Crystal	Space group	System	Theory	Remark	Result	expt.
In4AlP3Sb2(11-20) surface	R3m, No. 160	slab thickness = 8.6 Å	PBE0	-	conduction band minimum below the vacuum level 3.4 eV	-
ordered AlP0.6As0.4(100) surface	Imm2, No. 44	slab thickness = 5.9 Å	HSE06@PBE	-	conduction band minimum below the vacuum level 5.0 eV	-
NiCu	P-6m2, No. 187	-	SevenNet-0 (machine-learned potential)	-	volume per atom 11 A^3/atom	-
w-aluminum nitride(10-10) surface	-	slab thickness = 5.4 Å	DFT (PBE)	-	conduction band minimum below the vacuum level 3.1 eV	AlN (wurtzite, P63mc): electron affinity 1.9 eV (298 K)
TiNiGeV(100) surface	Pmn21, No. 31	slab thickness = 8.4 Å	DFT (PBEsol)	doubtful	E_surf 2.0 J/m^2	-
GeSe (germanium selenide)	Pnma, No. 62	with +2% equibiaxial strain applied parallel to (100)	rVV10	-	calculated widest gap in the density of states around E_F 0.902 eV; calculated energy gap between occupied and unoccupied states 0.902 eV	unstrained GeSe (Pnma): band gap 1.2 eV (optical)
YF3 (yttrium fluoride)	Pm-3m, No. 221	Y-site Hf, 1/8 substitution	PET-OMat-S (machine-learned potential)	-	substitution energy 2.6 eV	-
Ba2YNbO6 (BYNO)	-	film, in (110) orientation,, ca. 9 Å thick	DFT (r2SCAN)	-	conduction band minimum below the vacuum level 2.7 eV	-
TiSnP2N6	Imm2, No. 44	-	DFT (PBEsol)	-	hole conductivity effective mass (directional harmonic mean) 0.876 m_e; mixing enthalpy with respect to Amm2 TiPN3 and Amm2 SnPN3 17.11 meV/atom	-
ordered AlP0.5As0.5	R3m, No. 160	-	DFT (PBEsol)	-	a 3.942 Å; lattice constant c 19.32 Å; density ρ 3.064 g/cm^3; mean nearest-neighbour (NN) spacing 2.393 Å; min. internuclear distance 2.371 Å	-
β-TaNO	P21/c	(001) surface, 10.3 Å film	SevenNet-l3i5 (machine-learned potential)	-	E_surf 1.5 J/m^2	-
Nb2C (diniobium carbide)	-	film, in (10-10) orientation,, ca. 8 Å thick, outermost niobium exchanged for tantalum	DFT (PBEsol)	-	mean nearest-neighbour (NN) spacing 2.135 Å; geometric thickness (center to center of the outermost atoms) 6.654 Å; distance from a substituted site to the nearest host atom in the film 2.087 Å	-
TiNbCo4	F-43m, No. 216	Co-site Al, 1/16 substitution	r2SCAN+rVV10	doubtful	cell spin magnetic moment 18.5 Bohr magnetons	-
Sc2Ni2Sn(100) surface	P4/mbm, No. 127	slab thickness = 3.6 Å	DFT (PBE)	-	mean nearest-neighbour (NN) spacing 2.518 Å; film thickness (nucleus to nucleus) 2.189 Å; min. internuclear distance 2.491 Å	-
WReO6	Pmma, No. 51	O-site F (site 5 of 5), 1/24 substitution	DFT (PBEsol)	doubtful	substitution energy -1.4 eV	-
TiSi3C4	P3m1	-	GLLB-SC	-	effective mass of electrons 0.53 m_e	-
chalcopyrite silver gallium sulfide(110) surface	-	slab thickness = 6.0 Å	PBE0@PBE	-	conduction band minimum below the vacuum level 3.4 eV	-
ZrTa2C3(10-10) surface	P-3m1, No. 164	slab thickness = 11.0 Å	DFT (PBEsol)	-	E_surf 4.0 J/m^2	-
InGa2As3	P3m1, No. 156	neutral Ga-on-As antisite (next to 3 Ga and 1 In), 24-atom supercell, elemental reference states	LAK	doubtful: it includes the strain energy of another functional's geometry	formation energy E_f 2.0 eV	-
ZnCdAl4O8	F-43m	neutral Cd-on-Al antisite, 28-atom cell	HSE03	-	calculated energy gap between occupied and unoccupied states 0.163 eV; maximum site-projected spin moment 0.157 Bohr magnetons	-
HfZrCN	P4/mmm, No. 123	-	SevenNet-0 (machine-learned potential)	-	softest optical mode frequency at q = 0 (negative if unstable) 130.8 cm-1	-
SrCaTi2O6	Fm-3m, No. 225	-	DFT (PBE)	doubtful: the cell and its end members may not have kept one structure	mixing enthalpy with respect to Pm-3m SrTiO3 and Pm-3m CaTiO3 2.721 meV/atom	-
ZrGeO4 (zirconium germanate)	I41/a, No. 88	(001) face, slab thickness = 10.7 Å	HSE06@PBE	-	calculated E_g (direct) 5.614 eV	-
MnCo2(0001) surface	P-3m1, No. 164	slab thickness = 5.9 Å	WC	doubtful: it includes the strain energy of another functional's geometry	E_surf 2.5 J/m^2	-